Calculated properties

We ran a learned potential, on slabs that it relaxed and DFT didn't on O3 Pt1 Sr1 (space group No. 62) and found that its mean surface energy of the equilibrium shape, from slabs that a learned potential relaxed and DFT didn't is 0.91 J/m², its share of the equilibrium shape on its main form of face, from slabs that a learned potential relaxed and DFT didn't is 59 %, its flatness of the equilibrium shape, from slabs that a learned potential relaxed and DFT didn't is 1.16, its elongation of the equilibrium shape, from slabs that a learned potential relaxed and DFT didn't is 2.85 and its sphericity of the equilibrium shape, from slabs that a learned potential relaxed and DFT didn't is 0.80.

When O4 Ta1 V1 (space group No. 109) is calculated with DFT-r2SCAN, the formation energy is -2.94 eV/atom.

When a (100)-oriented surface of NaCuO2 (sodium cuprate(III)) (space group No. 63) is calculated with r2SCAN+U+rVV10, the surface energy is 0.47 J/m2.

When Al1 La3 Se6 (space group No. 36) is calculated with DFT-r2SCAN, the volume is 29.6 Å³/atom.

When Bi4Te5S (space group Cm) is calculated with vdW-DF-cx, the volume is 32.6 Å³/atom.

We ran r2SCAN+U on Li2 Mg1 Mn1 O6 Sc2 (space group No. 70) and found that its formation energy is -3.03 eV/atom.

We ran DFT-r2SCAN on Ni2 Rh3 (space group No. 11) and found that its net magnetic moment is 1.06 μB/atom.

We ran the study of a defect in HSE06 (with r2SCAN's lattice and size correction) on the P_Si defect in Be1 Cd1 N4 Si2 (space group No. 82) and found that its P's donor level below the conduction-band bottom, by HSE06 is 0.42 eV, its defect's acceptor level by HSE06, above the valence-band top is 3.98 eV and its defect's deepest level by HSE06, from the nearer band edge is 0.42 eV.

We ran r2SCAN+U on CuMg4O5 (space group P21/m) and found that its calculated least direct gap is 2.16 eV.

We ran r2SCAN+U on Mg1 Ni1 O2 (space group No. 166) and found that its density is 5.18 g/cm³ and its energy above competing phases is 11 meV/atom.

When Li2 Se2 Si1 Te1 (space group No. 36) is calculated with HSE06+D3, the calculated least direct gap is 3.01 eV, the calculated band gap with spin-orbit coupling is 2.68 eV, the density is 3.89 g/cm³ and the energy above competing phases is 22 meV/atom.

When Cu1 O6 Ti1 V1 (space group No. 4) is calculated with DFT-r2SCAN, the formation energy is -2.16 eV/atom.

When Al3 Ca1 O7 Sc1 (space group No. 14) is calculated with DFT-HSE06, the formation energy is -3.24 eV/atom.

When In2 P3 S6 Zr6 (space group No. 12) is calculated with DFT-r2SCAN, the net magnetic moment is 0.00 μB/atom.

In experiments on TeO2 (Pbca), the volume is 15.36 Å³/atom (diffraction). We ran r2SCAN+rVV10 on β-tellurium dioxide (space group No. 61) and found that its volume is 15.2 Å³/atom.

When MgBeSi2C3 (space group P63/mmc) is calculated with DFT-r2SCAN, the density is 3.08 g/cm³, the energy above competing phases is 95 meV/atom and the cohesive energy is 5.52 eV/atom.

When K1 Sc1 Se2 (space group No. 194) is calculated with DFT-r2SCAN, the formation energy is -1.88 eV/atom.

When Cs1 Hf24 Sb20 Te8 (space group No. 187) is calculated with DFT-r2SCAN, the volume is 29.4 Å³/atom.

We ran DFT-r2SCAN on Eu1 O4 Pd3 (space group No. 223) (remark: the magnetic order is undecided) and found that its net magnetic moment is 0.81 μB/atom.

We ran DFT-HSE06 on Ba2 Ga1 Ho1 Se5 (space group No. 2) (remark: 4f levels left out) and found that its calculated least direct gap is 2.82 eV and its calculated band gap with spin-orbit coupling is 2.38 eV.

When the O_i defect in O17 Ra9 Sn4 (space group No. 82) is calculated with DFT-r2SCAN, the volume that one added O atom takes up is 10.7 Å³ and the change of the cell's net moment with one O atom added is 2 μB.

We ran DFT-r2SCAN on a (100)-oriented surface of Co2 Fe3 Mn3 Zr4 (space group No. 38) and found that its surface energy is 2.08 J/m2.

We ran DFT-r2SCAN on Y4HfN5 (space group P-3m1) and found that its density is 7.19 g/cm³, its energy above competing phases is 52 meV/atom, its cohesive energy is 6.61 eV/atom and its states at Fermi level is 0.12 per eV per atom.

We ran r2SCAN+rVV10 on Cs2 Cu2 Hg1 S2 Se1 (space group No. 51) and found that its volume is 35.0 Å³/atom.

When a (0001)-oriented surface of Ba1 Sb2 Te4 (space group No. 166) is calculated with r2SCAN+rVV10, the surface energy is 0.16 J/m2.

When Na1 O24 Tc1 Y11 Zr3 (space group No. 1) is calculated with DFT-r2SCAN, the energy above competing phases is 95 meV/atom and the cohesive energy is 7.01 eV/atom.

When the (110) surface of Pt5Al3 (space group Cmmm) is calculated with DFT-r2SCAN, the work function is 4.77 eV.

We ran r2SCAN+rVV10 on Cl2 F1 Ni2 O4 Sc1 Sr2 (space group No. 63) and found that its volume is 14.7 Å³/atom.

We ran DFT-r2SCAN on AgNiO2 (silver nickelate) (space group No. 8) and found that its density is 6.79 g/cm³, its energy above competing phases is 77 meV/atom, its cohesive energy is 4.03 eV/atom and its states at Fermi level is 0.09 per eV per atom.

When Ge3 Ir2 Te3 (space group No. 148) is calculated with DFT-HSE06, the calculated band gap is 0.89 eV.

We ran DFT-r2SCAN on Er1 Ni1 Sc1 (space group No. 141) (remark: 4f moments left out) and found that its net magnetic moment is 0.00 μB/atom.

When As1 Cd2 Cs2 I3 (space group No. 115) is calculated with r2SCAN+rVV10, the calculated band gap is 1.72 eV.